Benchmark for KPO3 (Pnma)

Volume
- calculated, r2SCAN: 16.14 Å³/atom
- calculated, HSE06: 16.72 Å³/atom
- calculated, PBE: 17.16 Å³/atom
- lab: 17.11 Å³/atom (diffraction)